Experiment gives unstrained Lu2MnS4 (Fd-3m) a volume of 23.26 Å³/atom (diffraction). Calculations on Lu2MnS4 thiospinel (under uniaxial strain of +1.5% in the [110] direction) with PET-OMat-S+D3(BJ) (machine-learned potential) yield a volume of 22 Å³ per atom.
With PBE, we obtain for As5Ga3In2 (space group C2) a volume of 26 Å³ per atom.
With LDA, we obtain for BrI2In3 (space group P-6m2) a volume of 36 Å³ per atom.
Calculations on BaSrHfZrO6 (space group F-43m) with LDA yield a volume of 14 Å³ per atom.
With PBEsol, we obtain for In4PSb3 (space group P-4m2) a volume of 32 Å³ per atom.
Experimentally, MnRh (Pm-3m) has a volume of 14.20 Å³/atom (diffraction). Calculations on CsCl-type MnRh with MACE-MPA-0 (machine-learned potential) yield a volume of 14 Å³ per atom.
As measured, Si (Fd-3m) has a volume of 20.02 Å³/atom (298 K, diffraction). Calculations on beta-tin silicon (space group I41/amd) with rSCAN yield a volume of 15 Å³ per atom.
Calculations on O6Si2Sn (space group C2) with rigid-ion Morse (force field) yield a volume of 15 Å³ per atom.
With GFN1-xTB (tight binding), we obtain for GaInP2 (space group P3m1) a volume of 24 Å³ per atom.
Calculations on Sn4AsF4Cl (space group Cm) (+2% biaxial strain in the (010) plane) with rev-vdW-DF2 yield a volume of 22 Å³ per atom.
With PBEsol, we obtain for GeTlZn (space group P63mc) a volume of 24 Å³ per atom.
Calculations on Ba3HfZr2O9 (space group P4/mmm) with PBEsol yield a volume of 15 Å³ per atom.
Calculations on MoN2V (space group P-3m1) with PET-OMat-S (machine-learned potential) yield a volume of 9 Å³ per atom.
With PET-OMat-S (machine-learned potential), we obtain for Cd3Se4Sn (space group Cmmm) a volume of 25 Å³ per atom.
Calculations on AlIn3O6 (space group R3) (-2% (10-10) biaxial strain) with PET-OMAD-S (machine-learned potential) yield a volume of 11 Å³ per atom.
Calculations on C2SiTi (space group P63mc) (under uniaxial strain of -3% in the [1-100] direction) with PBE yield a volume of 12 Å³ per atom.
When BSc3Sn (Pm-3m) is measured, the volume is 19.10 Å³/atom (diffraction). With PBEsol, we obtain for BSc3Sn (space group Pm-3m) a volume of 20 Å³ per atom.
Calculations on CaBGeC (space group P4/nmm) with MACE-MPA-0 (machine-learned potential) yield a volume of 15 Å³ per atom.
Calculations on InNPSc (space group P3m1) with PET-OMat-S (machine-learned potential) yield a volume of 20 Å³ per atom.
With PET-MAD-S 1.6 (machine-learned potential), we obtain for normal spinel magnesium orthostannate a volume of 11 Å³ per atom.
With SCAN, we obtain for InGaAsSb (space group Pmm2) (-1.5% biaxial strain in the (010) plane) a volume of 28 Å³ per atom.
With PBEsol, we obtain for C3Si7 (space group R3m) a volume of 13 Å³ per atom.
With SevenNet-l3i5 (machine-learned potential), we obtain for KLiNb2O6 (space group R3m) (R3m order with 70% unlike pairs) a volume of 15 Å³ per atom.
With PBEsol, we obtain for 4H-germanium carbide (+1% (0001) biaxial strain) a volume of 12 Å³ per atom.
Calculations on Ca2CrNiO6 (space group P4/mmm) with PBEsol yield a volume of 10 Å³ per atom.
With PBE, we obtain for SnSi3Ge4 (space group P-4m2) (-0.8% uniaxial strain along [001]) a volume of 24 Å³ per atom.
Calculations on In2Al2BN5 (space group R3m) with PBE yield a volume of 12 Å³ per atom.
Measurements on NaNbO2 (P63/mmc) find a volume of 11.01 Å³/atom (diffraction). Calculations on NaNbO2 (space group P63/mmc) with PBE yield a volume of 11 Å³ per atom.
When NiAs2 (Pnnm) is measured, the volume is 16.29 Å³/atom (diffraction). With PBE, we obtain for marcasite-type nickel diarsenide a volume of 17 Å³ per atom.
With optB88-vdW, we obtain for Al2CoNi (space group Cm) a volume of 12 Å³ per atom.
With PET-MAD-S 1.6 (machine-learned potential), we obtain for AgPtRu2 (space group P3m1) (-3% (0001) biaxial strain) a volume of 14 Å³ per atom.
Experiment gives unstrained GeFe2O4 (Fd-3m) a volume of 10.63 Å³/atom (diffraction). With MACE-MPA-0 (machine-learned potential), we obtain for GeFe2O4 (space group Fd-3m) (-1.2% biaxial strain in the (110) plane) a volume of 11 Å³ per atom.